DFT results

* CoCu7Pd (Imm2): PBEsol V/N 11.7 Å^3/atom
* CuOPU (P4/nmm, no. 129): rVV10 V/N 15.0 Å^3/atom [expt.: volume 14.70 Å³/atom (153 K, diffraction)]
* Hf₂SSe₇SnZr (Cm, no. 8): rev-vdW-DF2 V/N 25.8 Å^3/atom
* Mg5Ni (P4/mmm): EAM (force field) (remark: doubtful: it relaxed to a cell whose proportions differ from the given one's by over 8%) V/N 20.8 Å^3/atom
* InRbTe (P2₁/m, no. 11): PBEsol V/N 38.4 Å^3/atom
* Cd₆LaY (P4/mmm, no. 123): HSE12 V/N 24.1 Å^3/atom
* AlAu (Pnma, no. 62): r2SCAN V/N 17.2 Å^3/atom
* NiPdSiY₂ (Cm, no. 8): PET-OMat-S (machine-learned potential) V/N 19.2 Å^3/atom